How well do first-principles methods describe RbC6HO4Cl2·2H2O (P21/c)?

### Volume
| source | value | notes |
|---|---|---|
| experiment | 12.49 Å³/atom | 293 K, diffraction |
| r²SCAN+rVV10 | 11.75 Å³/atom | calculated |